Simulation summary

We ran r2SCAN on a (001)-oriented film of intermetallic FeCo₂ (t_film ≈ 8 Å, surface ∥ parent {0001}_hex, Mn replacing the outermost Fe) and found that its magnetic moment per atom is 2.24 Bohr magnetons per atom.
When the (110) face of titanium chromium nitride TiCrN₂ (P4/mmm) (8.3 Å slab) is calculated with PBEsol, the magnetic moment per atom is 0.66 Bohr magnetons per atom.
We ran r2SCAN on a B2 iron monoaluminide(110) slab (6.1 Å slab) and found that its magnetic moment per atom is 1.22 Bohr magnetons per atom.
We ran PBEsol on BaMnAu2 (P4/mmm) and found that its magnetic moment per atom is 1.05 Bohr magnetons per atom.
When the calcium nickel oxide CaNi₂O₄ (I4₁/a) is calculated with r2SCAN, the magnetic moment per atom is 0.29 Bohr magnetons per atom.
We ran PBE on the (001) face of chromium iron arsenide CrFeAs (P4/nmm) (11.7 Å slab) (remark: doubtful) and found that its magnetic moment per atom is 0.37 Bohr magnetons per atom.
We ran PBE on a L11 NiCu(101̄0) slab (3.6 Å slab) and found that its magnetic moment per atom is 0.29 Bohr magnetons per atom.
We ran r2SCAN on the (110) face of vanadium niobium oxide VNbO₄ (I4₁md) (9.4 Å slab) and found that its magnetic moment per atom is 0.33 Bohr magnetons per atom.
When a ThCr2Si2-type BaCo₂As₂(101) slab (11.4 Å slab) is calculated with LDA, the magnetic moment per atom is 0.00 Bohr magnetons per atom.
When an intermetallic CoNiIn₂(110) slab (P4/mmm) (4.3 Å slab) is calculated with LDA, the magnetic moment per atom is 0.20 Bohr magnetons per atom.
We ran r2SCAN on an intermetallic CoNiCu(110) slab (I4mm) (3.5 Å slab) and found that its magnetic moment per atom is 0.91 Bohr magnetons per atom.
We ran PBE on intermetallic FeCo₂Ni₂Pd₃ (Pm) and found that its magnetic moment per atom is 1.10 Bohr magnetons per atom.
We ran PBE on intermetallic Co₂NiFe (P4/mmm) and found that its magnetic moment per atom is 1.63 Bohr magnetons per atom.
We ran PBE on YTi3O6 (R3) and found that its magnetic moment per atom is 0.29 Bohr magnetons per atom.
We ran PBEsol on the (0001) surface of dhcp Co (P63/mmc) (4.0 Å film) and found that its magnetic moment per atom is 1.68 Bohr magnetons per atom.
When intermetallic Ru₂CoCuAl₂ (Cmmm) is calculated with PBE, the magnetic moment per atom is 0.25 Bohr magnetons per atom.
We ran r2SCAN+rVV10 on a D019 MoCo₃(101̄0) slab (13.3 Å slab) (remark: doubtful) and found that its magnetic moment per atom is 0.57 Bohr magnetons per atom.
When vanadium diselenide (P3̄m1) is calculated with vdW-DF-cx (remark: not the ground state), the magnetic moment per atom is 0.16 Bohr magnetons per atom.
When the (112̄0) face of manganese nickel gold antimonide Mn₂NiAuSb₂ (R3m) (6.4 Å slab) is calculated with PBEsol, the magnetic moment per atom is 1.39 Bohr magnetons per atom.
When the scandium iron chloride ScFeCl₆ (R3) is calculated with rev-vdW-DF2, the magnetic moment per atom is 0.62 Bohr magnetons per atom.
We ran PBEsol on the (11-20) surface of MgFeB4 (P6/mmm) (9.0 Å film) and found that its magnetic moment per atom is 0.20 Bohr magnetons per atom.
We ran rVV10 on a two-dimensional structure of BiI3-type ferric chloride (3L) (remark: not the ground state) and found that its magnetic moment per atom is 1.25 Bohr magnetons per atom.
We ran PBEsol on a (110) film of Mn2PdNi (about 8 Å thick (on the ordered crystal's own axes), with Cr for the outermost Mn) and found that its magnetic moment per atom is 2.02 Bohr magnetons per atom.
We ran PBE on a (110) film of BeFeNiSi (about 8 Å thick, with Zn for the outermost Be) (remark: doubtful) and found that its magnetic moment per atom is 0.13 Bohr magnetons per atom.
When a rock-salt nickel(II) oxide(001) slab (8.4 Å slab) is calculated with vdW-DF-cx (remark: not the ground state; doubtful), the magnetic moment per atom is 0.79 Bohr magnetons per atom.
When a two-dimensional structure of chromium niobium selenide CrNbSe₄ (Pmn2₁) (2L) is calculated with PBE, the magnetic moment per atom is 0.43 Bohr magnetons per atom.
We ran rev-vdW-DF2 on the chromium tantalum selenide CrTaSe₄ (Pmn2₁) and found that its magnetic moment per atom is 0.45 Bohr magnetons per atom.
When CuAl2-type CrSb2 (I4/mcm) is calculated with PBEsol, the magnetic moment per atom is 0.63 Bohr magnetons per atom. Measurements on CrSb2 (I4/mcm) find a saturation moment per atom of 0.4 μB (saturation moment).
We ran PW91 on TiCoGe (P-62m) and found that its magnetic moment per atom is 0.06 Bohr magnetons per atom.
We ran r2SCAN on an intermetallic Fe₃CoNi₂(010) slab (C2/m) (7.2 Å slab) and found that its magnetic moment per atom is 2.01 Bohr magnetons per atom.
When the (11-20) surface of FePd (R-3m) (8.0 Å film) is calculated with PBE, the magnetic moment per atom is 1.64 Bohr magnetons per atom.
We ran LDA on MnFeNi2 (I-4m2) and found that its magnetic moment per atom is 1.79 Bohr magnetons per atom.